Pd4Ag5 [I4/mmm], (001) surface, 7.9 Å film
functional: r2SCAN+D3(BJ)
surface energy per unit area: 1.77 J/m^2

monoclinic Y4SbBi3 [#13], neutral Bi-site vacancy (site 1 of 3), 32-atom cell, from the pure elements
functional: DFT-LDA
remark: doubtful: it includes the strain energy of another functional's geometry
formation energy: 3.39 eV

tetragonal PtCu2 [#141], (101) surface, 10.9 Å film
functional: r²SCAN
surface energy per unit area: 2.09 J/m^2

tetragonal NaTaN2 [#122], (110) surface, 7.5 Å film
functional: r²SCAN
ionization energy: 3.93 eV

trigonal RbFeO6I [#149], (11-20) surface, 5.0 Å film
functional: vdW-DF-cx
ionization energy: 6.26 eV

Ir2AuZn3 [P4/mmm], Mg substituting for Zn (next to 4 Au, 4 Ir and 6 Zn), 1 in 12
functional: optB86b-vdW
density of states within about 0.4 eV of the Fermi energy: 0.364 states/eV per atom

monoclinic Cu2ZnSiS2Te2 [#5], Te-site Sb, 1 in 8
functional: HSE
substitution energy: 1.41 eV

SnSSe [R3m], Te substituting for Se (site 2 of 2), 1 in 8
functional: HSE
calculated largest gap near EF: 0.820 eV
calculated E_LUMO − E_HOMO: 0.820 eV
experiment: SnSSe (alloy, P-3m1): band gap 1.59 eV (nanostructure, diffuse reflectance)